Simulation summary

Within r2SCAN meta-GGA, AsCd$_2$Sb$_3$Sn$_2$ (C2) (biaxial ε$_∥$ = -0.75%, (100) plane) is found to have a mean atomic volume of 33.1 Å³ per atom. GeSeSnTe (Pm) (biaxial ε$_∥$ = +1.5%, (001) plane) was studied in DFT-LDA, where its mean atomic volume equals 26.7 Å³ per atom. Experiment gives unstrained Ag6GeO8S (I41/amd) a volume of 14.42 Å³/atom (diffraction). Ag$_6$GeO$_8$S (I4$_1$/amd) (biaxial ε$_∥$ = +0.5%, (001) plane) was studied in SevenNet-l3i5 (machine-learned potential), where its mean atomic volume equals 14.7 Å³ per atom. As measured, C6H16I2N2Pd (C2/c) has a volume of 10.84 Å³/atom (100 K, diffraction). C$_6$H$_{16}$I$_2$N$_2$Pd (C2/c) was studied in r2SCAN+rVV10, where its mean atomic volume equals 10.6 Å³ per atom. Within r2SCAN meta-GGA, AlLu$_4$Mg$_3$ (P4/mmm) (biaxial ε$_∥$ = +1.2%, (001) plane) is found to have a mean atomic volume of 24.7 Å³ per atom. V4WC4O (R-3m) was studied in DFT (PBEsol), where its mean atomic volume equals 9.2 Å³ per atom. Within rev-vdW-DF2, C$_2$F$_4$ (perfluoroethylene) (P2$_1$/c) (under 2 GPa) is found to have a mean atomic volume of 11.1 Å³ per atom. Zr3Se5Te (R3) (-4.5% biaxial strain in the (0001) plane) was studied in r2SCAN+D3(BJ), where its mean atomic volume equals 24.8 Å³ per atom. Experiment gives C4H12Al2B12Cl12 (P21/c) at ambient pressure a volume of 15.47 Å³/atom (100 K, diffraction). C$_4$H$_{12}$Al$_2$B$_{12}$Cl$_{12}$ (P2$_1$/c) (under 2 GPa) was studied in vdW-DF-cx, where its mean atomic volume equals 13.3 Å³ per atom. Mg2Al2FeS6 (C2/m) was studied in PET-OMat-S (machine-learned potential), where its mean atomic volume equals 18.2 Å³ per atom. Within SevenNet-l3i5 (machine-learned potential), monoclinic I5 K1 Zn2 (C2) is found to have a mean atomic volume of 44.6 Å³ per atom. As measured, C6H8N2O2 (P21/c) at ambient pressure has a volume of 9.13 Å³/atom (100 K, diffraction). Within rVV10, C$_6$H$_8$N$_2$O$_2$ (P2$_1$/c) (under 6 GPa) is found to have a mean atomic volume of 7.0 Å³ per atom. Co$_4$CuNi$_3$ (P2/m) was studied in SevenNet-l3i5 (machine-learned potential), where its mean atomic volume equals 11.0 Å³ per atom. Within r2SCAN+D3(BJ)-ATM, Sc5SeS4 (R-3m) is found to have a mean atomic volume of 17.9 Å³ per atom. Within PET-OMat-S (machine-learned potential), CuNaPRb (P2$_1$/m) is found to have a mean atomic volume of 26.8 Å³ per atom. In experiments on MoCl3 (C2/c), the volume is 22.32 Å³/atom (diffraction). Within AM05, MoCl$_3$ (molybdenum(III) chloride) (Pm$\bar{3}$m) is found to have a mean atomic volume of 26.2 Å³ per atom. Experimentally, C52H32N6 (P-1) at ambient pressure has a volume of 10.63 Å³/atom (295 K, diffraction). C52H32N6 (P-1) (at 1.5 GPa) was studied in HSE06+D3, where its mean atomic volume equals 9.4 Å³ per atom. Within OFR2, LiMoOP (Pmma) (biaxial ε$_∥$ = -1.2%, (100) plane) is found to have a mean atomic volume of 13.9 Å³ per atom. CV$_3$ (Pmmn) was studied in r2SCAN meta-GGA, where its mean atomic volume equals 11.6 Å³ per atom. BeGe$_2$HgN$_4$ (C222) was studied in DFT (PBEsol), where its mean atomic volume equals 15.8 Å³ per atom. Experiment gives CuLaO3 (P4/mmm) a volume of 11.59 Å³/atom (diffraction). Within r2SCAN meta-GGA, cubic perovskite CuLaO$_3$ is found to have a mean atomic volume of 11.3 Å³ per atom. Hg$_3$MgS$_2$Se$_2$ (R3m) was studied in r2SCAN meta-GGA, where its mean atomic volume equals 27.0 Å³ per atom. Within DFT (PBEsol), La$_2$PdRh$_2$Sn$_3$ (Amm2) is found to have a mean atomic volume of 22.8 Å³ per atom. P$_4$Pb$_3$Pd (I$\bar{4}$2m) was studied in SG4, where its mean atomic volume equals 26.0 Å³ per atom. KPH (P1) (+1.5% uniaxial strain along [100]) was studied in PET-OMat-S (machine-learned potential), where its mean atomic volume equals 26.5 Å³ per atom. AuIr$_2$Zr (P4/mmm) was studied in r2SCAN meta-GGA, where its mean atomic volume equals 16.2 Å³ per atom. As$_3$Pd$_4$SbSr$_2$ (P$\bar{4}$m2) was studied in r2SCAN meta-GGA, where its mean atomic volume equals 20.8 Å³ per atom. Within DFT (PBEsol), FeSi$_5$ (I4/mcm) (biaxial ε$_∥$ = -3%, (001) plane) is found to have a mean atomic volume of 12.4 Å³ per atom. Within rev-vdW-DF2, ordered GaTe$_{0.375}$Se$_{0.625}$ (P3m1) (biaxial ε$_∥$ = +1.5%, (0001) plane) is found to have a mean atomic volume of 27.7 Å³ per atom. Co$_8$Ir (I4/mmm) was studied in DFT (PBEsol), where its mean atomic volume equals 10.8 Å³ per atom. Within PBEsol+U, CeIn$_3$Sc$_2$ (P4/mmm) is found to have a mean atomic volume of 22.7 Å³ per atom. Bi2InO4F (C2/m) (-0.8% biaxial strain in the (001) plane) was studied in DFT (PBEsol), where its mean atomic volume equals 13.7 Å³ per atom.